We ran LDA on C1 Mg1 Ni3 (Pm-3m, #221) and found that its E_form is -0.19 eV per atom. As measured, GeS2 (P21/c) has a formation enthalpy of -125 kJ/mol, or -0.431 eV per atom (at 298 K, by fluorine bomb calorimetry). We ran r2SCAN0 on β-GeS2 (P21/c) and found that its E_form is -0.44 eV per atom.